First-principles data

Calculations on Ca3Hf2PbO9 in P-3m1, No. 164 with r²SCAN yield a calculated band gap of 3.49 eV.

Calculations on HgZn5Se6 in C222, No. 21 with HSE06 yield a calculated band gap of 1.83 eV.

With HISS, we obtain for BiO2 in C2/c (+2% uniaxial strain along [001]) a calculated band gap of 3.18 eV. In experiments on unstrained BiO2 (C2/c), the optical gap is 2.0 eV (at an unstated temperature).

Calculations on LaLu3S4F4 in Imm2, No. 44 with HSE06 yield a calculated band gap of 3.26 eV.

Calculations on CuAlBr4 in I-4, No. 82 with DD-RSH-CAM yield a calculated band gap of 6.21 eV. Measurements on CuAlBr4 (P-42c) find an optical gap of 4.39 eV (powder, diffuse reflectance onset).

Calculations on ordered Ta0.5Nb0.5 in Fd-3m, No. 227 with HSE12s yield a calculated band gap of 0.00 eV.

With HSEsol, we obtain for InAl4P5 in R3m a calculated band gap of 1.66 eV.

With r²SCAN, we obtain for Ti2MnRu in Fm-3m (remark: doubtful) a calculated band gap of 0.00 eV.

With GGA-PBEsol, we obtain for Fe6ZnGe in P4/mmm, No. 123 (+0.8% isotropic strain within the (001) plane) a calculated band gap of 0.00 eV.

Calculations on MgCdZn2TeSe3 in Cm with HSE06 yield a calculated band gap of 2.16 eV.

Calculations on KPO3 in R3m with PBE0@PBE yield a calculated band gap of 5.89 eV.

With HSE06, we obtain for Sc2InN3 in Immm, No. 71 (-1.6% isotropic strain within the (010) plane) a calculated band gap of 2.31 eV.

Calculations on Cd3HgSn4S4 in Cm (+2% uniaxial strain along [001]) with HSE06 yield a calculated band gap of 0.00 eV.

With HSE12s, we obtain for MoN in P6_3/mmc, No. 194 a calculated band gap of 0.00 eV. Experiment gives MoN (hexagonal, ordered, P63mc) a band gap of 0 eV (a metal, no gap).

With optB86b-vdW, we obtain for ZrTiS6 in Pm (+3.6% shear strain between [010] and [001]) a calculated band gap of 0.59 eV.

Calculations on MgLa2SiO6 in I4/m with HSE06 yield a calculated band gap of 4.90 eV.